Cd3Ga2SnO8 (space group Cm), +2.4% biaxial strain in the (001) plane by LDA (remark: doubtful) => directional harmonic mean hole mass ⟨1/m_h*⟩⁻¹ 1.330 mₑ
Zr-Ni compound Zr₂Ni (space group No. 140) by TPSS => near-Fermi-level density of states (DOS, window half-width ≈ 0.2 eV) 1.000 states/eV per atom
alpha-WP₂, -1.2% strain applied along the [001] axis by LDA => near-Fermi-level density of states (DOS, window half-width ≈ 0.2 eV) 0.276 states/eV per atom, strain energy 2.198 meV/atom, uniaxial tensile stress (negative in compression) -3.748 GPa
GeVP3 (space group Pnma) by PBE => maximum local spin moment 1.720 μB
GaAs (gallium arsenide) (space group No. 194), pressurized to 12 GPa by r2SCAN => density of states at the Fermi level 0.342 states/eV per atom
MgHfO₃ (magnesium hafnium oxide) (space group No. 161) by MACE-MPA-0 (machine-learned potential) => volume 11.7 Å³/atom
WMoSe4 (space group Pmma) by PBE+D3(BJ) => computed band-gap energy 0.75 eV [observed: Mo0.5W0.5Se2 (monolayer, P63/mmc): optical gap 1.57 eV (monolayer, 300 K, photoluminescence)]
6H-ZnS (space group No. 186), initial structure: P63mc, variant 2 by PBE+D3 => volume 19.5 Å³/atom [observed: ZnS (8-layer polytype, P63mc): volume 19.71 Å³/atom (diffraction)]